DFT results

BEEF-vdW gives V3Pd2 (space group I4/mmm) a cell volume per atom of 14.4 Å³ per atom.
CHGNet 0.3.0 (machine-learned potential) gives cubic aluminum nitride (space group F-43m) (uniaxially strained by -3% along [110]) a cell volume per atom of 10.5 Å³ per atom. When unstrained AlN (P63mc) is measured, the volume is 10.43 Å³/atom (diffraction).